How well do first-principles methods describe ThHg2 (P63/mmc)?

### Lattice constant c
| source | value | notes |
|---|---|---|
| r2SCAN | 7.599 Å | calculated |
| measured | 7.438 Å | CaIn2 type |
| measured | 7.49 Å | diffraction |

### Volume
| source | value | notes |
|---|---|---|
| optB86b-vdW | 25.47 Å³/atom | calculated |
| PBEsol | 24.9 Å³/atom | calculated |
| r2SCAN | 25.86 Å³/atom | calculated |
| PET-OMat-S (machine-learned potential) | 26.16 Å³/atom | calculated |
| measured | 25.12 Å³/atom | diffraction |
| measured | 24.96 Å³/atom | diffraction |

### Lattice constant a
| source | value | notes |
|---|---|---|
| r2SCAN | 4.857 Å | calculated |
| measured | 4.82 Å | diffraction |